First-principles data

In1 Sc1 Te3 [No. 36], orbitals: In Sc Te | r2SCAN+rVV10 | calculated ΔE (lowest direct gap − fundamental gap, free-standing 1L) 0.16 eV | monolayer ionization potential 5.44 eV | vacuum-level shift from one side of a freestanding layer to the other 0.00 eV | calculated ΔEg (free-standing 1L − bulk) 0.09 eV | areal magnetization of an isolated monolayer 0 μB per nm²
HfAu4 [Pnma] | DFT-r2SCAN | V/N 17.8 A^3/atom
B2 Bi4 O9 [No. 14] | DD-RSH-CAM with spin-orbit coupling | calculated band gap Eg 4.31 eV [measured: band gap 3.02 eV]
Ag8 F28 Mn1 Sc3 Zn4 [No. 6] | r2SCANh | V/N 13.7 A^3/atom
marcasite-type OsP2 | DFT-HSE06 | calculated smallest direct band-gap energy Eg,dir 1.86 eV | calculated Eg (with SOC) 1.36 eV [measured: optical gap 1.2 eV (at 300 K, by optical reflectance, on a polycrystal)]
Y6TeO12 [R-3] | DFT-r2SCAN | net magnetic moment μ 0.00 μ_B/atom
Pd1 Te2 [No. 164] | vdW-DF-cx | net magnetic moment μ 0.00 μ_B/atom
O4 P1 Sc1 [No. 62] | r2SCAN+U | shear modulus 40 GPa | E 95 GPa
orthorhombic Cu2GeSe3 [Imm2] | DFT-r2SCAN | V/N 21.6 A^3/atom [measured: Cu2GeSe3 (Cc): volume 21.48 Å³/atom (293 K, diffraction)]
Pb3 Zr5 [No. 193] | DFT-r2SCAN | volumetric mass density 9.47 g/cm³ | decomposition energy ΔEd (compound minus competing phases) -15 meV/atom | cohesive energy of the solid 4.99 eV atom⁻¹ | total density of states (TDOS) at EF 0.55 per eV per atom
Ge1 Sc4 Te3 [No. 194] | DFT-r2SCAN | volumetric mass density 5.37 g/cm³ | cohesive energy of the solid 4.63 eV atom⁻¹ | total density of states (TDOS) at EF 0.419 per eV per atom
ilmenite-type CdTiO3 | r2SCAN for the defects, against the other code's G0W0 band edges | p-type Fermi-level pinning energy relative to the G₀W₀ valence band maximum 1.88 eV | E_CBM(G0W0) − EF at the n-type doping limit 0.89 eV
Bi1 Ca1 Li1 [No. 62], (210) slab | DFT-r2SCAN | E_vac − E_VBM 4.21 eV
Ca16 Cr15 O48 Se1 [No. 2] | r2SCAN+U | bulk modulus B0 189 GPa
As2 Co8 O16 Te1 [No. 64] | r2SCAN+U | V/N 11.3 A^3/atom [measured: volume 11.23 Å³/atom (diffraction)]
Mg3Se2S [Cc] | DFT-r2SCAN | bulk modulus B0 53 GPa
L12 Ag3Au, (111) slab | RPA, on RPBE's structures | ΔE_ads of CO at the RPA level -0.09 eV
Mo7 W24 Zr1 [No. 225] | DFT-r2SCAN | shear modulus 147 GPa | E 379 GPa
Zr3Ru5Si2 [P4/mbm] | DFT-r2SCAN | net magnetic moment μ 0.00 μ_B/atom
As16 S17 [No. 1] | G0W0 from r2SCAN (with r2SCAN's spin-orbit coupling added) | calculated minimum direct band gap (G0W0+SOC) 3.08 eV | calculated energy difference between the lowest direct and fundamental quasiparticle gaps (G₀W₀ including spin–orbit coupling) 0.00 eV
PrPaO4 [I41/amd] | DFT-r2SCAN | volumetric mass density 8.71 g/cm³
O6 Pt1 Sr4 [No. 167] | r2SCAN+rVV10 | formation enthalpy -2.55 eV atom⁻¹
Nb5 Sb4 [No. 87], (110) slab | RPBE | RPBE adsorption energy of N -0.01 eV
Be1 S4 Zn3 [No. 160] | r2SCAN+rVV10 | shear modulus 39 GPa | E 102 GPa
Au1 Mg2 [No. 62], (210) slab | BEEF-vdW, on RPBE's structures | adsorption energy ΔE_H calculated with the BEEF-vdW functional -0.16 eV | BEEF-vdW-computed energy of adsorption for CO -0.33 eV | ΔE_H* − ΔE_CO* (BEEF-vdW) 0.17 eV
Cd4 Ga5 K1 S12 [No. 1] | r2SCAN+rVV10 | V/N 23.3 A^3/atom
Al2 O6 Sr3 [No. 166] | r2SCAN+rVV10 | formation enthalpy -3.23 eV atom⁻¹ [measured: Al2 O6 Sr3 (Pa-3): formation enthalpy -3544.7 kJ/mol (298 K)]
Hg2 P4 Si1 Sn1 [No. 82] | DFT-HSE06 | formation enthalpy -0.08 eV atom⁻¹
Li1 Pd2 Sn1 [No. 225], (331) slab | DFT-r2SCAN | vacuum work function 3.95 eV
Zr2CdIn [Cmmm], (021) surface | RPBE | RPBE adsorption energy of N -1.68 eV
Pt5 Rh4 [No. 139], (110) slab | DFT-r2SCAN | vacuum work function 5.40 eV
Ag1 O8 V3 [No. 12], (001) slab | HSE06, as a correction to r2SCAN+rVV10 (remark: about 1.4 eV more on a face of like energy) | IP_HSE06 6.43 eV | hybrid-functional (HSE06) electron affinity at the most stable facet 5.30 eV